{"formula": "barium copper tin selenide BaCu₂SnSe₄", "sg": "No. 40", "xc": "DFT (r2SCAN)", "mh* along the heaviest direction [mₑ]": 5.65, "vertical energy spacing from the valence band edge to the next band below [eV]": 0.30, "minimum energy separation to the next conduction band for states near the CBM [eV]": 0.63, "smallest separation ΔE_min to the next band for near-edge hole states [eV]": 0.00, "energy separation between the CBM and the opposite-spin conduction band edge [eV]": 0.00, "splitting between the spin-up and spin-down valence band maxima [eV]": 0.00}
{"formula": "barium bismuth bromide Ba₃BiBr₃", "sg": "No. 221", "xc": "r2SCAN+rVV10", "mh* along the heaviest direction [mₑ]": 0.37, "vertical energy spacing from the valence band edge to the next band below [eV]": 0.00, "minimum energy separation to the next conduction band for states near the CBM [eV]": 0.00, "smallest separation ΔE_min to the next band for near-edge hole states [eV]": 0.00, "maximum electron or hole effective mass over all directions [mₑ]": 0.49, "max(m*_DOS,e, m*_DOS,h) [mₑ]": 1.21}
{"formula": "ZrGeTe3Se", "sg": "Cmc21", "xc": "r2SCAN+rVV10", "mh* along the heaviest direction [mₑ]": 0.98, "vertical energy spacing from the valence band edge to the next band below [eV]": 0.41, "minimum energy separation to the next conduction band for states near the CBM [eV]": 0.00, "smallest separation ΔE_min to the next band for near-edge hole states [eV]": 0.25, "energy separation between the CBM and the opposite-spin conduction band edge [eV]": 0.00, "splitting between the spin-up and spin-down valence band maxima [eV]": 0.00}
{"formula": "K2TiTeO6", "sg": "Fm-3m", "xc": "DFT (r2SCAN)", "mh* along the heaviest direction [mₑ]": 1.86, "vertical energy spacing from the valence band edge to the next band below [eV]": 0.00, "minimum energy separation to the next conduction band for states near the CBM [eV]": 0.83, "smallest separation ΔE_min to the next band for near-edge hole states [eV]": 0.00, "energy separation between the CBM and the opposite-spin conduction band edge [eV]": 0.00, "splitting between the spin-up and spin-down valence band maxima [eV]": 0.00}
{"formula": "rubidium bismuth fluoride RbBiF₄", "sg": "No. 123", "xc": "DFT (r2SCAN)", "mh* along the heaviest direction [mₑ]": 12.46, "vertical energy spacing from the valence band edge to the next band below [eV]": 1.05, "minimum energy separation to the next conduction band for states near the CBM [eV]": 3.37, "smallest separation ΔE_min to the next band for near-edge hole states [eV]": 0.97, "mean effective mass m* of the heavier charge carrier [mₑ]": 4.84, "ratio of the larger to the smaller of the average electron and hole effective masses": 8.98}
{"formula": "tetragonal SrSnO₃", "xc": "DFT (r2SCAN)", "mh* along the heaviest direction [mₑ]": 3.24, "vertical energy spacing from the valence band edge to the next band below [eV]": 0.43, "minimum energy separation to the next conduction band for states near the CBM [eV]": 3.49, "smallest separation ΔE_min to the next band for near-edge hole states [eV]": 0.00, "energy separation between the CBM and the opposite-spin conduction band edge [eV]": 0.00, "splitting between the spin-up and spin-down valence band maxima [eV]": 0.00}
{"formula": "cesium yttrium telluride CsYTe₂", "sg": "No. 166", "xc": "r2SCAN+rVV10", "mh* along the heaviest direction [mₑ]": 30.17, "valence-band DOS effective mass [mₑ]": 1.35, "vertical energy spacing from the valence band edge to the next band below [eV]": 0.00, "smallest separation ΔE_min to the next band for near-edge hole states [eV]": 0.00}
{"formula": "2H-WSe₂", "xc": "DFT (r2SCAN)", "mh* along the heaviest direction [mₑ]": 0.95, "vertical energy spacing from the valence band edge to the next band below [eV]": 0.84, "minimum energy separation to the next conduction band for states near the CBM [eV]": 0.00, "smallest separation ΔE_min to the next band for near-edge hole states [eV]": 0.36, "mean effective mass m* of the heavier charge carrier [mₑ]": 0.93, "experiment": "WSe2 (1H monolayer, P63/mmc): hole mass 0.4 m_e (monolayer, doped, scanning SET compressibility)"}
{"formula": "mercury uranium oxide Hg₂UO₄", "sg": "No. 10", "xc": "r2SCAN+rVV10", "mh* along the heaviest direction [mₑ]": 7.74, "valence-band DOS effective mass [mₑ]": 2.78, "vertical energy spacing from the valence band edge to the next band below [eV]": 0.71, "smallest separation ΔE_min to the next band for near-edge hole states [eV]": 0.13}
{"formula": "Rb2Sn2O3", "sg": "R-3m", "xc": "r2SCAN+rVV10", "mh* along the heaviest direction [mₑ]": 0.36, "vertical energy spacing from the valence band edge to the next band below [eV]": 2.30, "minimum energy separation to the next conduction band for states near the CBM [eV]": 0.00, "smallest separation ΔE_min to the next band for near-edge hole states [eV]": 2.20, "mean effective mass m* of the heavier charge carrier [mₑ]": 0.45}
{"formula": "potassium zirconium oxide K₂ZrO₃", "sg": "No. 12", "xc": "DFT (r2SCAN)", "mh* along the heaviest direction [mₑ]": 4.47, "vertical energy spacing from the valence band edge to the next band below [eV]": 0.25, "minimum energy separation to the next conduction band for states near the CBM [eV]": 0.39, "smallest separation ΔE_min to the next band for near-edge hole states [eV]": 0.15}
{"formula": "cubic K₂HfCl₆", "xc": "r2SCAN+rVV10", "mh* along the heaviest direction [mₑ]": 1.83, "vertical energy spacing from the valence band edge to the next band below [eV]": 0.00, "minimum energy separation to the next conduction band for states near the CBM [eV]": 0.00, "smallest separation ΔE_min to the next band for near-edge hole states [eV]": 0.00, "mean effective mass m* of the heavier charge carrier [mₑ]": 1.88, "ratio of the larger to the smaller of the average electron and hole effective masses": 1.03}
{"formula": "magnesium zinc nitride MgZn₂N₂", "sg": "No. 164", "xc": "DFT (r2SCAN)", "mh* along the heaviest direction [mₑ]": 2.98, "vertical energy spacing from the valence band edge to the next band below [eV]": 0.00, "minimum energy separation to the next conduction band for states near the CBM [eV]": 3.01, "smallest separation ΔE_min to the next band for near-edge hole states [eV]": 0.00, "energy separation between the CBM and the opposite-spin conduction band edge [eV]": 0.00, "splitting between the spin-up and spin-down valence band maxima [eV]": 0.00}
{"formula": "potassium lithium aluminum antimonide KLiAl₂Sb₂", "sg": "No. 187", "xc": "r2SCAN+rVV10", "mh* along the heaviest direction [mₑ]": 1.05, "vertical energy spacing from the valence band edge to the next band below [eV]": 1.10, "minimum energy separation to the next conduction band for states near the CBM [eV]": 0.45, "smallest direct gap between the top two valence bands near the band edge [eV]": 0.90}
{"formula": "melilite-type Ca₂MgSi₂O₇", "xc": "DFT (r2SCAN)", "mh* along the heaviest direction [mₑ]": 20.72, "vertical energy spacing from the valence band edge to the next band below [eV]": 0.05, "minimum energy separation to the next conduction band for states near the CBM [eV]": 1.42, "smallest separation ΔE_min to the next band for near-edge hole states [eV]": 0.00, "energy separation between the CBM and the opposite-spin conduction band edge [eV]": 0.00, "splitting between the spin-up and spin-down valence band maxima [eV]": 0.00}
{"formula": "rhombohedral Cr2S3", "sg": "R-3", "xc": "DFT (r2SCAN)", "mh* along the heaviest direction [mₑ]": 1.20, "vertical energy spacing from the valence band edge to the next band below [eV]": 0.06, "minimum energy separation to the next conduction band for states near the CBM [eV]": 0.00, "smallest separation ΔE_min to the next band for near-edge hole states [eV]": 0.00}